DFT results

Ni₃Sb in Pm3̄m by r²SCAN => volume 12.6 Å³/atom; vs lab value: Ni3Sb (Pmmn): volume 13.02 Å³/atom (diffraction)
UOS in P4/nmm by GGA-PBEsol => volume 15.4 Å³/atom; vs lab value: volume 16.48 Å³/atom (diffraction)
orthorhombic inverse perovskite Sr₃SiO by r²SCAN => volume 25.7 Å³/atom; vs lab value: volume 25.54 Å³/atom (diffraction)
Pd₃PtZn₂ in P4/mmm by r2SCAN+SOC => volume 14.3 Å³/atom
HfGeSe in P4/nmm by MACE-MPA-0 (machine-learned potential) => volume 18.9 Å³/atom; vs lab value: volume 18.61 Å³/atom (diffraction)
Li5SbO5 in C2/m by r²SCAN => volume 9.6 Å³/atom; vs lab value: volume 9.64 Å³/atom (diffraction)
LuCuC in P4₂/mmc by HSE => volume 15.1 Å³/atom
tantalum in Fd3̄m by HSE => volume 18.5 Å³/atom; vs lab value: Ta (P-421m): volume 18.41 Å³/atom (diffraction)